Y2Ir3PtSi4 (C222), As atom occupying a Si lattice site (site 3 of 3), on 1 of 12 sublattice sites; r²SCAN; lattice constant a 5.778 angstrom; unit-cell edge length b 5.787 angstrom; cell parameter along the c axis 10.04 angstrom; average distance from the impurity site to the 5 nearest atoms 2.532 angstrom; ΔV/V (per-atom volumes) 0.585 %
Co2NiAl (R3m), Ru atom occupying a Co lattice site (next to 9 Co and 3 Ni), x_Ru = 25%; GGA-PBEsol; lattice constant a 2.594 angstrom; cell parameter along the c axis 47.56 angstrom; average distance from the impurity site to the 12 nearest atoms 2.578 angstrom; ΔV/V (per-atom volumes) 3.522 %
Hf2Nb2CN3 (P2/m); r²SCAN; lattice constant a 5.347 angstrom; unit-cell edge length b 3.102 angstrom; cell parameter along the c axis 5.458 angstrom; mass per unit volume 10.95 g/cm3; average nearest-neighbour interatomic distance 2.204 angstrom; conventional unit cell angle β 91.17 °
M'-YTaO4 (P2/c), Ca atom occupying a Ta lattice site, on 1 of 4 sublattice sites; r²SCAN; lattice constant a 5.234 angstrom; unit-cell edge length b 5.453 angstrom; cell parameter along the c axis 5.355 angstrom; average distance from the impurity site to the 6 nearest atoms 2.292 angstrom; ΔV/V (per-atom volumes) 3.372 %
CaCo2Si2 (I4/mmm); GGA-PBEsol; lattice constant a 3.845 angstrom; cell parameter along the c axis 9.812 angstrom; mass per unit volume 4.902 g/cm3; average nearest-neighbour interatomic distance 2.398 angstrom; min. internuclear distance 2.245 angstrom [lab value: a = 3.916, c = 9.918 Å (X-ray diffraction)]
TaPt4 (I4/m); r²SCAN; lattice constant a 6.300 angstrom; cell parameter along the c axis 3.925 angstrom; mass per unit volume 20.49 g/cm3; average nearest-neighbour interatomic distance 2.772 angstrom; min. internuclear distance 2.769 angstrom
SrPdIn4 (P2_1/m), Au atom occupying a Pd lattice site, on 1 of 4 sublattice sites; r²SCAN; lattice constant a 4.594 angstrom; unit-cell edge length b 7.589 angstrom; cell parameter along the c axis 8.878 angstrom; average distance from the impurity site to the 7 nearest atoms 2.850 angstrom; ΔV/V (per-atom volumes) 0.764 %
Ti5Nb3N8 (P-1), vanadium atom occupying a Nb lattice site (site 1 of 2), on 1 of 6 sublattice sites; r²SCAN; lattice constant a 3.028 angstrom; unit-cell edge length b 5.257 angstrom; cell parameter along the c axis 10.08 angstrom; average distance from the impurity site to the 6 nearest atoms 2.119 angstrom; ΔV/V (per-atom volumes) -1.041 %
In2SnO5 (Cmcm), Pb atom occupying an In lattice site, on 1 of 8 sublattice sites; r²SCAN; lattice constant a 4.037 angstrom; unit-cell edge length b 10.83 angstrom; cell parameter along the c axis 10.56 angstrom; average distance from the impurity site to the 6 nearest atoms 2.295 angstrom; ΔV/V (per-atom volumes) 1.954 %
MgZn5S5Se (Pm), Au atom occupying a Zn lattice site (site 3 of 5), on 1 of 20 sublattice sites; r²SCAN; lattice constant a 6.678 angstrom; unit-cell edge length b 3.909 angstrom; cell parameter along the c axis 9.514 angstrom; average distance from the impurity site to the 4 nearest atoms 2.475 angstrom; ΔV/V (per-atom volumes) 0.550 %
Na4Ag2PSb (Amm2); r²SCAN; lattice constant a 5.645 angstrom; unit-cell edge length b 8.954 angstrom; cell parameter along the c axis 7.562 angstrom
RhCo2Ni3Al6 (P4/mmm); r²SCAN; lattice constant a 2.900 angstrom; cell parameter along the c axis 17.03 angstrom